First-principles data

Ba3Sc2O6 (space group I4/mmm) was studied in r²SCAN, of the electrons alone, at long wavelengths, where its refr. index equals 1.997 and its double refraction equals 0.012. BaNb2O6 (space group P4) was studied in r²SCAN, of the electrons alone, at long wavelengths, where its refr. index equals 2.242 and its double refraction equals 0.091. Within r²SCAN, of the electrons alone, at long wavelengths, SrAl2O(BO3)2 (space group R32) is found to have a refr. index of 1.539 and a double refraction of 0.068. LiCuS (space group Cmcm) was studied in r²SCAN, of the electrons alone, where its refr. index equals 2.677. Within r²SCAN, of the electrons alone, at long wavelengths, BiRuTe (space group P21/c) is found to have a refr. index of 5.035 and a double refraction of 0.417. YB7O12 (space group P-3) was studied in r²SCAN, of the electrons alone, at long wavelengths, where its refr. index equals 1.602 and its double refraction equals 0.113. KLiCa2(PO4)2 (space group P-3) was studied in r²SCAN, of the electrons alone, at long wavelengths, where its refr. index equals 1.653 and its double refraction equals 0.049. BaPbCl4 (space group I41/amd) was studied in r²SCAN, of the electrons alone, at long wavelengths, where its refr. index equals 1.863 and its double refraction equals 0.014. AgPbMgF5 (space group Pm) was studied in r²SCAN, of the electrons alone, at long wavelengths, where its refr. index equals 1.715 and its double refraction equals 0.092. HgAs2O6 (space group P-31m) was studied in r²SCAN, of the electrons alone, at long wavelengths, where its refr. index equals 2.091 and its double refraction equals 0.058. ScGaO3 (space group R3c) was studied in r²SCAN, of the electrons alone, at long wavelengths, where its refr. index equals 2.067 and its double refraction equals 0.049. Within r²SCAN, of the electrons alone, at long wavelengths, SrCa2N2 (space group P-3m1) is found to have a refr. index of 2.346 and a double refraction of 0.075. BaCaGa4O8 (space group Imm2) was studied in r²SCAN, of the electrons alone, at long wavelengths, where its refr. index equals 1.822 and its double refraction equals 0.043. KVMoO6 (space group Cm) was studied in r²SCAN, of the electrons alone, where its refr. index equals 1.943 and its double refraction equals 0.324. LiTlO2 (space group I41/amd) was studied in r²SCAN, of the electrons alone, where its refr. index equals 2.436 and its double refraction equals 0.156. perovskite SmScO3 was studied in r²SCAN, of the electrons alone, at long wavelengths, where its refr. index equals 2.114 and its double refraction equals 0.057. Experimentally, SmScO3 (Pnma) has a refractive index of 2.07 (film, ellipsometry at 400 nm).